Computed values

Cu2HgSnSTe3 (Cm) by PBEsol → formation energy -0.2 eV per atom
wurtzite AlN by r2SCAN+D3(BJ) (remark: without LO-TO splitting) → highest zone-center phonon 747 cm⁻¹; vs measured: AlN (F-43m): highest zone-centre phonon 646 cm⁻¹ (film, infrared spectroscopic ellipsometry)
Ag2GaBSe4 (I-4) by r2SCAN+D3(BJ) (remark: doubtful) → hole mass (harmonic mean over directions) 0.701 m_e
TiTaN2 (P-3m1) by r2SCAN → calculated band gap 0.0 eV
ordered AlP0.4As0.2Sb0.4 (I-4m2) by LDA (remark: doubtful) → hole mass (harmonic mean over directions) 0.265 m_e
As1 Ba2 Ga2 P3 Sr1 (Cm) by r2SCAN50+SOC → calculated smallest direct gap 2.785 eV
intermetallic LaV2CoIr (Cmcm) by MACE-MPA-0 (machine-learned potential) (remark: doubtful: it relaxed to a cell whose proportions differ from the given one's by over 8%) → volume 18 Å³ per atom
alpha-GeTe (R3m), pressurized to 1.5 GPa by HSE06 → calculated band gap 0.7 eV; vs measured: GeTe (R3m) at ambient pressure: optical gap 0.5 eV
intermetallic ZrWTi2 (Fm-3m) by MACE-MPA-0 (machine-learned potential) → elastic constant C11 128.8 GPa, elastic constant C12 112.7 GPa, elastic constant C44 -1.82 GPa
LaAg2Al2 (I4/mmm), +3% uniaxial strain along [110] by MACE-MPA-0 (machine-learned potential) (remark: without LO-TO splitting) → highest zone-center phonon 302 cm⁻¹
BaLu2O4 (barium lutetium oxide) (Cmcm) by PET-MAD-S 1.6 (machine-learned potential) → mean lattice thermal conductivity at 300 K 7.151 W/(m K), mean lattice thermal conductivity at 300 K with a single isotope of each element 7.170 W/(m K)
Mn3HgS3Te (Pmm2) by HSE06 (remark: not the ground state) → formation energy -0.8 eV per atom
TiSn2O6 (P-31m) by vdW-DF3-opt1 → calculated band gap 2.3 eV
ordered In0.25Ga0.25Al0.5N (I-4), under biaxial strain of +3% in the (001) plane by PBEsol → lowest optical phonon at the zone centre (negative if imaginary) 179.4 cm⁻¹
CsBeAs (cesium beryllium arsenide) (P4/nmm) by PBEsol (remark: doubtful) → static dielectric constant 14
Ag1 Li2 P1 S1 Se3 (Cm) by PBEsol → static dielectric constant 9
Bi1 O1 Sb1 Se2 (Cmc2_1) by r2SCAN0+SOC → calculated band gap 1.5 eV
ordered Ba0.5Ca0.5Zn0.5Mg0.5 (F-43m) by optB88-vdW → density of states within about 0.2 eV of the Fermi level 0.880 states/eV per atom, mean Fermi velocity 3.504 10⁵ m/s
Ga2PSb (C2/m) by BEEF-vdW → formation energy 0.0 eV per atom
InGa2Al2P5 (I-4m2) by r2SCAN → hole mass (harmonic mean over directions) 0.299 m_e
ordered Hf0.25Zr0.5Ti0.25O2 (Pm), biaxially strained by +3% in the (001) plane, cell otherwise fixed by PBEsol → lowest optical phonon at the zone centre (negative if imaginary) -176.2 cm⁻¹, mean electronic relative permittivity 3.417, long-wavelength refractive index (mean over directions) 1.849
In3Al4P4As3 (R3m), at 2 GPa by PET-OMat-S (machine-learned potential) (remark: without LO-TO splitting) → highest zone-center phonon 447 cm⁻¹
Mg6NiPtPd4 (I4/mmm), -1.6% uniaxial strain along [001] by MACE-MPA-0 (machine-learned potential) (remark: doubtful: it relaxed to a cell whose proportions differ from the given one's by over 8%; without LO-TO splitting) → highest zone-center phonon 290 cm⁻¹
MoN2 (molybdenum nitride) (P-6m2), under biaxial strain of -3% in the (0001) plane by PBEsol (remark: doubtful: two programs disagree under PBEsol) → lattice thermal conductivity along the c axis at 300 K 251.8 W/(m K)